In2Al2P3Sb (R3m), +1% biaxial strain parallel to (11-20)
functional: HSE
theoretical VBM–CBM gap: 1.01 eV

Al3As2Sb (P3m1)
functional: r²SCANh
theoretical VBM–CBM gap: 1.51 eV

CaRuCu2 (R3m)
functional: HISS
theoretical VBM–CBM gap: 0.00 eV

BaSr2Ga4O9 (R32)
functional: revM06
theoretical VBM–CBM gap: 5.94 eV

2H-WS2, +1% biaxial strain parallel to (0001)
functional: r²SCAN+rVV10
theoretical VBM–CBM gap: 1.05 eV
lab value: unstrained WS2 (layer-type, P63/mmc): band gap 1.35 eV

SiGe (R-3m), +3% biaxial strain parallel to (11-20)
functional: HSE
theoretical VBM–CBM gap: 0.69 eV
lab value: Si0.5Ge0.5 (alloy, amorphous): optical gap 1.45 eV (film, hydrogenated a-Si,Ge:H, about 50 at.% Ge, glow discharge, Tauc plot)

FeAl (Imma), +3% biaxial strain in the (001) plane, other dimensions held
functional: MS-PBEl
remark: doubtful: it relaxed to a cell whose proportions differ from the given one's by over 8%
theoretical VBM–CBM gap: 0.00 eV
lab value: unstrained FeAl (Pm-3m): band gap 0 eV (metallic, no gap)

CsLiMgO2 (C2/m)
functional: HSE
theoretical VBM–CBM gap: 5.02 eV

Au3Si (P6_3/mmc)
functional: GGA-PBEsol
theoretical VBM–CBM gap: 0.00 eV

Zn3PI3 (Pm), uniaxial ε_[100] = -3.6%, ε_⊥ = 0
functional: HSE
theoretical VBM–CBM gap: 3.03 eV

Au2BrI (P-42_1m)
functional: r²SCAN+D3(BJ)
theoretical VBM–CBM gap: 1.85 eV

Y2Ga2AlN5 (R-3m)
functional: RS-DDH
theoretical VBM–CBM gap: 1.90 eV

Cu2Sb-type MnAlGe (P4/nmm), +2% biaxial strain in the (110) plane
functional: HSE12
theoretical VBM–CBM gap: 0.00 eV
lab value: unstrained MnAlGe (P4/nmm): band gap 0 eV (metallic, no gap)

Ca2O2Br3 (C2/m)
functional: HSE
theoretical VBM–CBM gap: 0.00 eV

Cd2SeTe (Pmn2_1)
functional: GGA-PBEsol
theoretical VBM–CBM gap: 0.35 eV

In4PAsSb2 (Pmm2), pressurized to 3 GPa
functional: GGA-PBEsol
theoretical VBM–CBM gap: 0.00 eV